Q: What does HSE06 give for the w-boron nitride (10-10) surface (P6_3mc) (8.8 Å slab)?
A: The ionization potential is 7.2 eV.

Task: estimate the PBE result for the ordered In0.5Al0.5N (1 0 0) surface (Pna2_1) (5.8 Å slab).
Answer: ionization potential 5.3 eV

Task: estimate the PBE result for the hcp cobalt (0001) surface (5.9 Å slab).
Answer: magnetic moment per atom 1.7 Bohr magnetons per atom

Q: What does PBE+D3(BJ) give for ordered W0.5Mo0.5SSe (Pm)?
A: The E_form is -0.8 eV per atom.

Task: estimate the PBEsol result for the η-AuSn4 (0 0 1) surface (Ccce) (12.9 Å slab).
Answer: surface energy 0.6 J m⁻²

Q: What does PBE give for a thin (111)-oriented layer of Ni3Fe (about 10 Å thick, with platinum in place of the outermost nickel)?
A: The average nearest-neighbour interatomic distance is 2.495 Å, the vertical height h between the lowest and highest atoms is 8.543 Å and the first-neighbor distance from a substitutional site to the film's host atoms is 2.506 Å.

Q: What does r2SCAN give for ordered CaCl1.5Br0.5 (P-6m2)?
A: The computed minimum direct band gap is 4.554 eV.

In experiments on SnSe (orthorhombic (GeS-type, Pnma)), the ionisation energy is 4.92 eV ((100) face, XPS secondary cut-off).
Q: What does LDA give for a freestanding sheet of orthorhombic tin monoselenide (Pnma) (3 layers thick)?
A: The ionization potential is 4.6 eV.

Q: What does PBE give for the Si4C3Ge (0 1 0) surface (Cm) (6.4 Å slab)?
A: The ionization potential is 4.9 eV.

Q: What does PBE give for a neutral vacancy on the tin sublattice (site 2 of 2) in SnGe2 (P3m1) (supercell size: 24 atoms, chemical potential limit: Ge-rich)?
A: The energy of formation is 2.4 eV.

Q: What does optB88-vdW give for the (11-20) surface of AuCd (R-3m) (7.5 Å film)?
A: The average DOS within approximately ±0.2 eV of the Fermi level is 0.416 states/eV per atom.

Q: What does LDA give for the ordered ZnS0.5Se0.5 (11-20) surface (R3m) (3.9 Å slab) (remark: doubtful: it includes the strain energy of another functional's geometry)?
A: The surface energy is 0.5 J m⁻².